Calculated properties

PBEsol gives InBiSe4 (P2/c) a volume of 29.5 Å³/atom. PET-OMAD-S (machine-learned potential) gives lead(IV) oxide (PbO2) (I41/amd) a volume of 16.3 Å³/atom. As measured, PbO2 (P42/mnm) has a volume of 13.88 Å³/atom (diffraction). GFN1-xTB (tight binding) gives InGa2Al2As5 (I-4m2) (+1.5% uniaxial strain along [110]) a volume of 23.5 Å³/atom. PET-MAD-S 1.6 (machine-learned potential) gives RhIn2 (I4/mcm) (remark: doubtful) a volume of 21.1 Å³/atom. r2SCAN gives Cd5HgSe6 (P31m) a volume of 29.0 Å³/atom. PET-MAD-S 1.6 (machine-learned potential) predicts that 4H-germanium (P63/mmc) ((11-20) biaxial strain, ε = +3.6%) has a volume of 24.3 Å³/atom. Measurements on unstrained Ge (Fd-3m) find a volume of 22.64 Å³/atom (298 K, diffraction). HSE06 gives Ga4AlBN6 (R3) (at 4 GPa) a volume of 10.0 Å³/atom. PET-OMAD-S (machine-learned potential) gives ScPd (Pm-3m) a volume of 17.4 Å³/atom. As measured, it has a volume of 17.69 Å³/atom (diffraction). PBEsol predicts that SeO2 (Ama2) has a volume of 14.9 Å³/atom. As measured, SeO2 (P42/mbc) has a volume of 14.58 Å³/atom (139 K, diffraction). PBEsol predicts that La4Sn3PbO4 (I4mm) has a volume of 22.9 Å³/atom. MACE-MPA-0 (machine-learned potential) predicts that ordered Ga0.25Sc0.75N (C2/m) has a volume of 11.0 Å³/atom. r2SCAN gives Ga3Al2Bi3Sb2 (C2) ((001) biaxial strain, ε = +1.6%) a volume of 31.5 Å³/atom. r²SCAN+rVV10+SOC gives MoNbCu3Al3 (P4mm) a volume of 14.1 Å³/atom. Stillinger-Weber (force field) gives CdZn3S3Te (Cm) (+1.5% uniaxial strain along [100]) a volume of 23.3 Å³/atom. r2SCAN predicts that Mo6SiAs (Pm-3) has a volume of 14.8 Å³/atom. MS1 gives InGaAl2P4 (Cm) ((001) biaxial strain, ε = -4.5%) a volume of 20.6 Å³/atom. PBEsol gives Ti2Ru3In (P4/mmm) a volume of 14.8 Å³/atom. rev-vdW-DF2 predicts that BaRh2Ga (R-3m) has a volume of 23.6 Å³/atom. r²SCANh gives CsAt (Pm-3m) a volume of 52.4 Å³/atom. HSE06 gives TlInS (Cmcm) ((001) biaxial strain, ε = -1.6%) a volume of 28.2 Å³/atom. r2SCAN predicts that InGa2BN4 (Pm) has a volume of 10.9 Å³/atom. r²SCAN+D3(BJ) gives Mg8SeSTe6 (Pm) (under uniaxial strain of +2% in the [010] direction) a volume of 30.8 Å³/atom. r2SCAN gives CuHg2AlSe4 (I-42m) a volume of 25.3 Å³/atom. r2SCAN gives Cd4Zn2Se5Te (P3m1) (at 0.5 GPa) a volume of 27.5 Å³/atom. HSE06 predicts that YZn2Ge (P4/mmm) ((001) biaxial strain, ε = +2.4%) has a volume of 19.6 Å³/atom. HSE06+D3(BJ) gives SnZnSe2 (R3m) a volume of 26.0 Å³/atom. PET-MAD-S 1.6 (machine-learned potential) gives Rb6OPo2 (P-3m1) a volume of 38.5 Å³/atom. r²SCAN+rVV10+SOC gives AgAuSn2 (P4/mmm) a volume of 21.2 Å³/atom. LDA gives HfGa2 (P6/mmm) a volume of 16.6 Å³/atom. Measurements on HfGa2 (I41/amd) find a volume of 17.36 Å³/atom (diffraction). WC predicts that AlVO4 (P2/c) has a volume of 9.2 Å³/atom. PET-OMAD-S (machine-learned potential) gives Ag3AsO4 (P-43n) (+3% biaxial strain in the (001) plane) a volume of 14.5 Å³/atom. Experimentally, unstrained Ag3AsO4 (P-43n) has a volume of 14.31 Å³/atom (diffraction). BEEF-vdW gives Rh3PtAl4 (Pmmm) a volume of 13.9 Å³/atom.